First-principles data

BaCu2SiS3Se [P1] by AK13 → calculated bandgap 2.16 eV
CaPtSiN [P4/nmm] by DFT-LDA → calculated bandgap 0.00 eV
Cu3Sn [P63/mmc] by LDA (VWN) → calculated bandgap 0.00 eV; vs experiment: Cu3Sn (phase not stated): band gap = 0 eV (a metal, no gap)
InGaP2 [P3m1], -0.75% uniaxial strain along [1-100] by EV93 → calculated bandgap 1.12 eV; vs experiment: unstrained InGaP2 (alloy, F-43m): band gap = 1.9 eV (295 K)
Zr6CN5 [P-31m], at the lattice parameters of Nb6CN5 by DFT-LDA → calculated bandgap 0.00 eV
KLaTi2O6 [C2/m] by DD-RSH-CAM → calculated bandgap 7.05 eV
Li2BaCaAs2 [P-3m1] by HSE06 hybrid DFT → calculated bandgap 1.23 eV
Ag3NbO4 [Imm2] by BLYP → calculated bandgap 0.78 eV